Within r²SCAN, Al2CaSeTe3 in P1, no. 1 (remark: doubtful: the cells may differ in a second way, such as a distortion that only some of them made, so their differences needn't come from the stated change) is found to have a lowest Γ-point phonon frequency excluding acoustic modes (imaginary reported as negative) of 51.24 1/cm. In2ScAlN4 in Cm, no. 8 was studied in vdW-DF2 (remark: doubtful), where its hole effective mass (harmonic mean over directions) equals 0.747 m_e. GeC in Iba2 was studied in GGA-PBEsol, where its D(E) averaged from about 0.2 eV below to about 0.2 eV above E_F equals 0.033 states/eV per atom. Within GGA-PBEsol, InCuNiRh in F-43m, no. 216 is found to have a formation energy of -0.12 eV/atom. NaKSbH in P3m1, no. 156 was studied in HSE, where its lowest Γ-point phonon frequency excluding acoustic modes (imaginary reported as negative) equals 51.64 1/cm. Mo3TiSi2C6 in P3m1, no. 156 was studied in GGA-PBEsol, where its volume per atom equals 11.8 Å³ per atom. SnHgSe in P3m1, no. 156 was studied in HISS (remark: without LO-TO splitting), where its highest-frequency Γ mode without LO–TO splitting equals 157 1/cm. NiPtCo2Si2 in P-4m2, no. 115 was studied in GGA-PBEsol, where its cell parameter a equals 3.780 Å, its c-axis length equals 5.342 Å, its crystal density equals 9.310 g/cm³, its mean nearest-neighbor separation equals 2.301 Å and its mean Si–neighbor distance (8 nearest neighbors) equals 2.315 Å. Within PET-OMAD-S (machine-learned potential), Sn7Ge9 in P3m1 is found to have a volume per atom of 27.8 Å³ per atom. Within r²SCAN, Ir3Fe in I4/mmm, no. 139 is found to have a magnetic moment per atom of 0.89 μB/atom. Within r2SCAN0, Zn2Cd2MgSe5 in R3m, no. 160 (constrained to the MgCd2Zn2S5 lattice) is found to have a theoretical smallest valence-to-conduction band gap at the same k-point of 3.337 eV. Within HSE, CuCeOSe in P4/nmm, no. 129 is found to have a largest local magnetic moment (spin contribution) of 0.923 Bohr magnetons. Within EAM (force field), Al2AgZr2 in P4/mbm, no. 127 (remark: doubtful: it relaxed to a cell whose proportions differ from the given one's by over 8%) is found to have a volume per atom of 19.9 Å³ per atom. Within HSE06+D3, H in P63/mmc (at 2 GPa) (remark: doubtful: two programs disagree under rVV10) is found to have a volume per atom of 7.6 Å³ per atom. Within TM, NbYS4 in I4_1/a, no. 88 (remark: doubtful) is found to have a hole effective mass (harmonic mean over directions) of 0.982 m_e. delta-Ga2O3 was studied in GFN1-xTB (tight binding), where its volume per atom equals 10.8 Å³ per atom. Measurements on Ga2O3 (C2/m) find a volume of 10.44 Å³/atom (273 K, diffraction). Within PBEsol+D3(BJ), In2Cu5Au in I4/mmm, no. 139 is found to have a D(E) averaged from about 0.2 eV below to about 0.2 eV above E_F of 0.275 states/eV per atom. ZrTaSn in P4/nmm was studied in HSE, where its theoretical band-gap energy equals 0.00 eV. TaZr2Se4Te2 in C2/m, no. 12 was studied in r2SCAN+D3(BJ) (remark: doubtful), where its D(E) averaged from about 0.2 eV below to about 0.2 eV above E_F equals 0.362 states/eV per atom. Within LDA, half-Heusler BiNiY (remark: doubtful: the gap is so narrow that the bands may be inverted) is found to have a hole effective mass (harmonic mean over directions) of 0.202 m_e. Experiment gives BiNiY (F-43m) a hole mass of 0.4 m_e (powder, 300 K, density-of-states mass from Seebeck and Hall data). Au4In7Pd in P-43m was studied in AM05, where its volume per atom equals 22.4 Å³ per atom. MoSi5C6 in P3m1, no. 156 was studied in r2SCAN+SOC, where its formation energy equals -0.15 eV/atom. AlHgAsSe in R3m, no. 160 was studied in GGA-PBEsol (remark: doubtful: the gap is so narrow that the bands may be inverted), where its hole effective mass (harmonic mean over directions) equals 0.067 m_e. Within SG4, YKPo2 in P6_3/mmc, no. 194 is found to have an electron effective mass of 0.48 m_e. CrB-type NbB in Cmcm, no. 63 was studied in PET-OMat-S (machine-learned potential), where its lowest Γ-point phonon frequency excluding acoustic modes (imaginary reported as negative) equals 216.3 1/cm. Within optB88-vdW, ThCaRb2O4 in P2/m, no. 10 is found to have a volume per atom of 18.4 Å³ per atom. AgTiHf in P4/nmm, no. 129 was studied in optB88-vdW, where its volume per atom equals 18.7 Å³ per atom. Rb2CsI3 in P-3m1, no. 164 was studied in HSE, where its lowest Γ-point phonon frequency excluding acoustic modes (imaginary reported as negative) equals 33.13 1/cm. CuAuSr2 in Amm2, no. 38 was studied in LDA, where its volume per atom equals 26.6 Å³ per atom. Within PET-OMat-S (machine-learned potential), Zn2Cd4Se5Te in P3m1, no. 156 (P = 2 GPa) is found to have a lowest Γ-point phonon frequency excluding acoustic modes (imaginary reported as negative) of 20.46 1/cm. Within rSCAN, Pt2Ti2GeC in R3m, no. 160 is found to have a hole effective mass (harmonic mean over directions) of 0.505 m_e. Al3Ga5Sb4As4 in Amm2, no. 38 (-1.5% uniaxial deformation along [100]) was studied in HSE, where its theoretical smallest valence-to-conduction band gap at the same k-point equals 0.876 eV.